- C16H4F6P2Se2 (space group P-1, no. 2): HSE06+D3(BJ) frequency of the lowest Γ-point optical mode (negative values denote imaginary frequencies) 29.24 cm-1
- Rb2CrCl2Br2 (space group I4/mmm, no. 139): PBEsol magnetization M 0.57 μB/atom
- Pb3MgSe4 (space group R-3m), +1.5% uniaxial strain along [1-100]: HSE06 computed minimum direct energy gap 0.927 eV
- Co5Si (space group P-62m, no. 189): PBEsol heat of formation -0.22 eV atom⁻¹
- V2N (space group P42/mnm, no. 136): mBEEF computed band gap 0.00 eV
- GaAl4N2Sb3 (space group R3m): PET-OMat-S (machine-learned potential) heat of formation 0.02 eV atom⁻¹
- RbLiZnTe2 (space group I-4m2), on the lattice of KLiZnTe2: PBEsol incompressibility 28 GPa
- Ag2CuSnTe4 (space group Aem2, no. 39): r2SCAN density 6.110 g cm⁻³, mean nearest-neighbor separation 2.663 Å, cell length a 8.921 Å, cell parameter along the b axis 8.842 Å, lattice parameter c 12.52 Å
- HfMoSn2Se8 (space group C2/m, no. 12), -2.25% biaxial strain in the (010) plane: r2SCAN+rVV10 cell length a 11.82 Å, cell parameter along the b axis 7.512 Å, lattice parameter c 8.776 Å, density 6.527 g cm⁻³, mean nearest-neighbor separation 2.620 Å, minimum distance from Mo to its nearest neighbors 2.591 Å
- Y4PdAu2Zn (space group R-3m, no. 166), +2% uniaxial strain along [11-20]: PET-OMat-S (machine-learned potential) volume 23.0 A^3/atom
- Mn3Fe3Co2Ni2 (space group P4mm, no. 99): PET-OMat-S (machine-learned potential) volume 11.0 A^3/atom
- Y2Pt4PbGa (space group P-3m1, no. 164): OFR2 heat of formation -0.93 eV atom⁻¹
- Ga5N4Sb (space group R3m, no. 160): LDA electronic density of states near the Fermi level (within about 0.2 eV) 0.113 states/eV per atom
- C14H14Cl2N2O4Pt (space group C2/c), at 3 GPa: HSE06+D3 computed band gap 3.34 eV
- CuZnGa2 (space group Cmcm, no. 63), -2% biaxial strain in the (010) plane: r2SCAN cell length a 3.743 Å, cell parameter along the b axis 8.745 Å, lattice parameter c 7.285 Å, density 7.474 g cm⁻³, mean nearest-neighbor separation 2.479 Å, minimum distance from Cu to its nearest neighbors 2.478 Å
- C10O10Mn2 (space group C2/c, no. 15): r2SCAN+rVV10 density 2.053 g cm⁻³, mean nearest-neighbor separation 1.202 Å, cell length a 17.00 Å, cell parameter along the b axis 6.676 Å, lattice parameter c 13.88 Å, conventional unit-cell parameter β 126.8 degrees [observed: b = 6.85 Å (single crystal, 74 K, single-crystal X-ray diffraction, on the paper's own axes)]